formula  symmetry  case  method  remark  result  observed
(133) monoclinic Nd3MoCr2B12 surface  #12  -  r2SCAN meta-GGA  -  surface energy per unit area 2.23 J/m²  -
orthorhombic CuPt3O6  #65  -  r2SCAN+U  -  volume per atom 11.2 Å3/atom  -
tetragonal WMo2O6  #102  -  r2SCAN+U  -  elastic shear modulus 98 GPa; modulus of elasticity 258 GPa  -
orthorhombic Ba2PdF6  #64  -  r2SCAN+rVV10  -  volume per atom 17.9 Å3/atom  volume = 18.02 Å³/atom (diffraction)
Mn3VS4  Pm-3m  -  r2SCAN+rVV10  -  enthalpy of formation -1.12 eV per atom  -
GaRh3O6  Pc  -  HSE06 hybrid DFT  -  computed band gap Eg 2.78 eV  -
tetragonal Ni2ThSe4  #88  -  r2SCAN meta-GGA  -  enthalpy of formation -0.97 eV per atom  -
tetragonal HgHfV2O8  #82  temperature: 300  HSE06 hybrid DFT  -  κL along the highest-κL direction (BTE, HSE06, 300 K) 2.93 W/mK; isotopically pure mean κL at 300 K (HSE06, BTE) 2.60 W/mK; four-phonon scattering rate normalized to the total rate for heat-carrying phonons at 300 K (BTE at the HSE06 level) 5.3 %; Λ50 at 300 K (phonon BTE, HSE06) 9.0 nm; BTE-calculated a-axis lattice thermal conductivity κL at T = 300 K at the HSE06 level 2.93 W/mK; lattice thermal conductivity along the b axis at 300 K from the Boltzmann transport equation with HSE06 2.93 W/mK  -
rhombohedral Ti5ON4  #166  -  DFT (PBEsol)  -  logarithmic average phonon frequency ω_log 26.2 meV; London penetration depth λL in the clean limit 45 nm; intrinsic coherence length ξ0 16 nm; superconducting gap anisotropy on the Fermi surface 43 %; λ⟨ω²⟩ 1342 meV²  -
rhombohedral CuSn2SbTe4  #160  -  r2SCAN meta-GGA  -  bulk modulus B 48 GPa  -
cubic FeRh3Be16Al4  #215  -  r2SCAN meta-GGA  -  crystal density 4.60 g/cm³; energy above the lowest-energy combination of other phases 5 meV atom⁻¹; crystal binding energy relative to isolated atoms 4.48 eV per atom; electronic density of states at the Fermi level N(EF) 0.20 per eV per atom  -
hexagonal Rh2Si  #174  spin-restricted  r2SCAN meta-GGA  -  crystal density 9.60 g/cm³; crystal binding energy relative to isolated atoms 5.84 eV per atom; electronic density of states at the Fermi level N(EF) 0.767 per eV per atom  Rh2Si (α-Co2Si type, Pnma): density = 9.9 g/cm³
TaB  Cmcm  spin-orbit: if heavy  the Boltzmann equation for a metal (r2SCAN, scaled by Ziman's formula, with PBEsol's spin-orbit correction)  -  r2SCAN Ziman electron-phonon resistivity at 77 K, SOC-corrected where applicable 1.11 micro-ohm cm  -
monoclinic Pr2OCl3  #12  -  r2SCAN+rVV10  -  elastic shear modulus 21 GPa; modulus of elasticity 54 GPa  -
rhombohedral FeAl3O6  #146  -  r2SCAN+U  the magnetic order is undecided  highest magnetic moment on any atom 3.95 μ_B; μ0M 0.65 T; energy change from FM to the most stable non-FM ordering 0.0 meV per magnetic atom  -
rhombohedral CoTaN2  #166  -  r2SCAN meta-GGA  -  crystal density 11.12 g/cm³; energy above the lowest-energy combination of other phases 228 meV atom⁻¹; crystal binding energy relative to isolated atoms 6.19 eV per atom  -